Computed values

| Compound | Space group | Case | observed | Functional | Remark | Result |
|---|---|---|---|---|---|---|
| cubic Mn1 O4 Sc2 | Fd-3m | - | - | r²SCAN+U | - | mean linear thermal expansion at 300 K in the full quasi-harmonic approximation by r2SCAN+U 6.5 10⁻⁶/K; share of the positive part of the expansion at 300 K that modes with a negative Grüneisen parameter cancel, by r2SCAN+U 8 % |
| monoclinic Al1 Cu1 Se1 Te1 | Cc | - | - | an optimally tuned hybrid with spin-orbit coupling | - | calculated band gap 2.3 eV |
| YAgTe2 | P-421m | gap: G0W0, wavelength: 589, thickness: 500 | - | r²SCAN with spin-orbit coupling, by independent particles and with the shift to G0W0's gap, at long wavelengths | - | long-wave refractive index by independent particles with spin-orbit coupling 2.96; long-wave birefringence by independent particles with spin-orbit coupling 0.092 |
| orthorhombic Al2 Ba1 Ge2 | Pnma | - | - | r²SCAN+rVV10, from the Fermi surface | - | mean plasma frequency 0.86 eV |
| monoclinic Mg1 Na2 O4 Si1 | Pc | - | - | strained cells' levels (r²SCAN, without spin-orbit coupling) | - | holes' deformation potential 2.6 eV |
| tetragonal Mg2 N4 Si1 Sn1 | I-4 | - | - | r2SCAN | - | bulk modulus 158 GPa |
| orthorhombic B1 O6 Sc3 | Cmc21 | - | - | HSE06 | - | free path beyond which half of the heat is carried at 300 K by the Boltzmann equation in HSE06 19.1 nm; mean lattice thermal conductivity with one isotope of each element at 300 K by the Boltzmann equation in HSE06 5.35 W/(m K); share of the heat-carrying phonons' scattering that is by four-phonon collisions at 300 K by the Boltzmann equation in HSE06 6.5 % |
| Ca4TiN4 | P-1 | - | - | r2SCAN | - | density 3.11 g/cm³; energy above competing phases -51 meV/atom; cohesive energy 4.93 eV/atom |
| tetragonal aluminum orthoarsenate | I-4 | - | AlAsO4 (P3121): volume = 13.66 Å³/atom (diffraction) | r2SCAN | - | volume 16 Å³ per atom |
| orthorhombic Ag1 K2 Nb1 S4 | Fddd | - | - | r2SCAN | - | magnetic moment 0.0 μB per atom |
| rhombohedral In3 S6 Sc1 | R3 | - | - | strained cells' levels (r²SCAN, without spin-orbit coupling) | - | electrons' deformation potential 2.4 eV |
| Hf2NbC | R-3m | - | - | r2SCAN | - | formation energy -0.4 eV per atom |
| rhombohedral tricalcium uranate | R-3 | - | - | HSE06 | - | calculated least direct gap 4.17 eV; calculated band gap with spin-orbit coupling 3.81 eV |
| orthorhombic Co1 Ga3 Y4 | Pmm2 | - | - | r2SCAN | - | root-mean-square Fermi velocity 3.15 10⁵ m/s; plasma frequency along a 3.20 eV; plasma frequency along b 2.85 eV; plasma frequency along c 1.49 eV |
| tetragonal Mg3 Mn1 Te4 | P-4m2 | - | - | r²SCAN+rVV10 | - | density 4.04 g/cm³; energy above competing phases 10 meV/atom; cohesive energy 3.27 eV/atom |
| GdWO4Br | P-1 | - | - | r²SCAN+U | the magnetic order is undecided | magnetic moment 0.0 μB per atom |
| alpha-dibismuth triselenide | - | - | - | r²SCAN with spin-orbit coupling | - | inversion energy by r2SCAN (negative if inverted) 0.05 eV |
| hexagonal Ho5 Ni1 Pb3 | P63/mcm | - | - | r²SCAN, for the best-conducting or the mean polarisation | above a zero of ε1 at 0.90 eV that is too damped to count | energy of the lowest plasmon for the best-conducting or the mean polarisation 12.95 eV |
| trigonal cadmium(II) selenide | P3221 | - | - | derived from AMSET without the carriers' screening of phonons (r²SCAN's bands fitted to HSE06's, with spin-orbit coupling), and from the phonons' Boltzmann equation (r²SCAN+rVV10) | - | peak figure of merit with electrons at 600 K for the lattice scaled from 300 K 0.253 |
| orthorhombic sodium triniobate | Ibam | - | - | r2SCAN | - | shear modulus 53 GPa; Young's modulus 145 GPa |
| YAP (yttrium monoaluminate) | - | (121) slab | - | r2SCAN | - | ionization energy 6.7 eV |
| Fe3Co2 | R-3m | - | - | r2SCAN | - | shear modulus 106 GPa; Young's modulus 270 GPa |
| Mn2VO5 | C2/c | - | - | PBEsol+U, on the structure from r²SCAN+U, of the electrons alone, at long wavelengths | - | birefringence 0.344; refractive index 2.589 |
| tetragonal Ga1 Sb1 Si2 | I-42d | element: Si | - | r²SCAN+rVV10, harmonic | - | root-mean-square displacement of Si along one axis at 298 K by r2SCAN 0.092 Å |